Simulation summary

Compound  Space group  Case  measured  Method  Remark  Result
W2Se3Te  -  sheet, +0.75% uniaxial strain in its plane, at right angles to a shortest lattice vector  -  Stillinger-Weber (force field)  -  strain energy 0.640 meV atom⁻¹; 2D uniaxial stress σ (positive in tension) 0.841 N/m
anti-ThCr2Si2-type Er<sub>2</sub>BiO<sub>2</sub>  -  pressure: 8 GPa  -  PBEsol  -  spin polarization near E<sub>F</sub> -95.33 %; largest local magnetic moment (spin contribution) 2.711 μB
WVSSe<sub>3</sub>  -  free-standing 2D crystal, in the WMoSSe<sub>3</sub> lattice  -  PBEsol  -  mean NN distance 2.407 Å; out-of-plane distance between the outermost atoms 3.301 Å; average distance from the V site to its 6 nearest neighbors 2.442 Å
BiSbSeTe<sub>2</sub>  Imm2, #44  under uniaxial strain of +2.25% in the [100] direction  -  PBE  -  atomic volume 31.4 Å³/atom
Ag5CuSn2  Pm  -  -  PET-OMat-S (machine-learned potential)  -  bulk elastic modulus 75 GPa
LiTaO<sub>3</sub>  Cmcm, #63  -  LiTaO3 (R3c): smallest direct gap = 4.9 eV (298 K)  HSE06@PBE  -  theoretical smallest valence-to-conduction band gap at the same k-point 5.680 eV
rock salt AgCl  Fm-3m, #225  (110)-plane biaxial strain: -3%  unstrained AgCl (Fm-3m): smallest direct gap = 5.15 eV (single crystal, direct transition at zone centre)  GFN1-xTB (tight binding)  -  theoretical smallest valence-to-conduction band gap at the same k-point 3.140 eV
BaMn2V2O8  R-3  -  BaMn2V2O8 (I41/acd): volume = 13.03 Å³/atom (diffraction)  PBE+U  -  atomic volume 14.0 Å³/atom
GeSi<sub>9</sub>  R3m, #160  -  -  GFN1-xTB (tight binding)  -  elastic tensor component C<sub>13</sub> 45.56 GPa; elastic tensor component C<sub>33</sub> 158.0 GPa; elastic tensor component C<sub>44</sub> 40.28 GPa; isotropic Poisson ratio (VRH) 0.270; estimated Vickers hardness (empirical correlation) 6.824 GPa; longitudinal sound velocity v<sub>l</sub> (polycrystalline) 7.671 km/s
SnHfSiO<sub>6</sub>  P2, #3  -  -  PBE  -  effective mass of electrons 0.85 m0
CuInW<sub>2</sub>O<sub>8</sub>  P2, #3  under uniaxial strain of -2% in the [001] direction  -  r²SCAN  doubtful  effective mass of electrons 1.90 m0
SrSc<sub>2</sub>NbO<sub>6</sub>  R32, #155  pressure: 6 GPa  -  PBEsol  -  theoretical bandgap 0.00 eV
RbScF<sub>4</sub>  P4/mbm, #127  -  -  PBE0  -  theoretical smallest valence-to-conduction band gap at the same k-point 9.295 eV
Ca<sub>4</sub>SeTe<sub>3</sub>  P-4m2, #115  -  -  MS2  doubtful  effective mass of electrons 0.32 m0
TaNbN<sub>2</sub>  P3m1, #156  -  -  PET-OMat-S (machine-learned potential)  -  atomic volume 13.4 Å³/atom
Pb<sub>2</sub>GeSn  P3m1, #156  -  -  PBEsol  -  formation enthalpy 0.29 eV atom⁻¹
ScGaO<sub>3</sub>  C2/m, #12  -  -  PBE  -  formation enthalpy -2.62 eV atom⁻¹
HfTi<sub>4</sub>Se<sub>10</sub>  P-3m1, #164  pressure: 1.5 GPa  -  PBE+D3(BJ)  -  theoretical bandgap 0.00 eV
In<sub>2</sub>SeS  R3m, #160  [1-100], [0001] shear strain component = +3.38%  -  LDA  -  theoretical smallest valence-to-conduction band gap at the same k-point 0.241 eV
Ca<sub>3</sub>BAsO<sub>3</sub>  P6<sub>3</sub>/mmc, #194  -  -  PBE  -  bulk elastic modulus 63 GPa
NbMo<sub>2</sub>  Fmmm, #69  -  -  MACE-MPA-0 (machine-learned potential)  -  lowest zone-centre optic mode frequency (negative when imaginary) 140.8 cm-1
alpha-cristobalite GeO2  P41212  -2.4% biaxial strain in the (001) plane, other dimensions held  -  PBE  -  mean NN distance 1.780 Å; shortest Ge–X distance (X in the first shell) 1.780 Å; d<sub>max</sub> from Ge to its first coordination shell 1.783 Å
Ta<sub>2</sub>NbWO<sub>8</sub>  P2/m, #10  -  -  PET-MAD-S 1.6 (machine-learned potential)  -  lowest zone-centre optic mode frequency (negative when imaginary) 75.86 cm-1
BaSrHf2O6  P4/mmm  -  -  HSE06  -  theoretical bandgap 5.29 eV
MgTiO<sub>3</sub>  C2/m, #12  -  -  PBEsol  -  reciprocal of the direction-averaged inverse hole effective mass 2.497 m0
CsFeCrF<sub>6</sub>  Imma, #74  -  -  PBE+U  -  lattice constant a 7.436 Å; length of lattice vector b 7.536 Å; lattice constant c 10.71 Å
InGa<sub>2</sub>AlSb<sub>4</sub>  P1, #1  P1 configuration, 60% heteroatomic pairs  -  PBE  -  atomic volume 31.7 Å³/atom
Au<sub>3</sub>In<sub>5</sub>Sn<sub>3</sub>Sb  Amm2, #38  (001)-plane biaxial strain: +1.5%  -  PBEsol  -  lattice constant a 4.709 Å; length of lattice vector b 9.912 Å; lattice constant c 13.28 Å; mass density 8.802 g/cm3; mean NN distance 2.865 Å; shortest Sb–X distance (X in the first shell) 3.047 Å
Ta<sub>3</sub>VSe<sub>10</sub>  Cm, #8  -  -  PBEsol  -  shortest Se–X distance (X in the first shell) 2.314 Å; d<sub>max</sub> from Se to its first coordination shell 2.572 Å
W2MoN3  P-6m2  -  -  r²SCAN  -  elastic tensor component C<sub>33</sub> 666.4 GPa; elastic tensor component C<sub>44</sub> 91.46 GPa
Fe<sub>4</sub>Co<sub>3</sub>Ni  Cmmm, #65  (001) in-plane biaxial strain of -1.5%, no out-of-plane cell relaxation  -  WC  -  magnetic moment per atom 2.05 Bohr magnetons per atom
powellite (CaMoO<sub>4</sub>)  -  (001)-plane biaxial strain: -1.5%  -  PET-MAD-S 1.6 (machine-learned potential)  -  strain energy 3.373 meV atom⁻¹; avg. in-plane stress (+ = tension) -2.865 GPa